DFT-LDA gives Hf2TiRuN4 [Pmmm, #47] (external pressure of 4 GPa) a N(E) within ~0.2 eV of E<sub>F</sub> of 0.473 states/eV per atom.
When CaF2 (Fm-3m) is measured, the volume is 13.59 Å³/atom (diffraction). GGA-PBEsol predicts that orthorhombic calcium fluoride [Pmc2<sub>1</sub>] has an average volume per atom of 13.9 A^3/atom.
PBE+D3 predicts that monoclinic bismuth disulfide [C2/m] (-2% biaxial strain in the (001) plane) has an E<sub>strain</sub> of 7.289 meV/atom and a mean in-plane stress σ<sub>∥</sub> (positive = tensile) of -2.410 GPa.
GGA-PBEsol predicts that TaWB2 [R-3m] has a N(E) within ~0.2 eV of E<sub>F</sub> of 0.357 states/eV per atom and a mean magnitude of the group velocity on the Fermi surface of 5.030 10⁵ m/s.